First-principles data

| formula | symmetry | system | experiment | method | theoretical band-gap energy [eV] |
|---|---|---|---|---|---|
| hexagonal Ta4VN5 | #187 | +1.6% isotropic strain within the (0001) plane | - | GGA-PBE | 0.00 |
| orthorhombic CdSiO3 | #31 | under 2 GPa | CdSiO3 (P21/c) at ambient pressure: band gap = 5.1 eV (powder, 10 K, synchrotron UV-VUV luminescence excitation edge) | PBE+D3(BJ) | 1.92 |
| orthorhombic SrHgPBr | #25 | +2% uniaxial deformation along [001] | - | HSEsol | 1.47 |
| monoclinic HfZrTi2O8 | #3 | - | - | GGA-PBE | 2.80 |
| Hf3VWC5 | R3m | - | - | AM05 | 0.00 |
| rhombohedral ordered Sc0.6Al0.4N | #166 | biaxially strained by -4.5% in the (0001) plane, cell otherwise fixed | - | GGA-PBE | 0.32 |
| Mo2Se3Te | P3m1 | +2.4% biaxial strain in the (0001) plane, other dimensions held | Mo2Se3Te (alloy, P63/mmc): optical gap = 1.42 eV (1 layer, photoluminescence peak) | DFT-LDA | 0.41 |
| CaMgAsI | Pmm2 | +3% biaxial strain in the (001) plane, other dimensions held | - | DFT-LDA | 0.89 |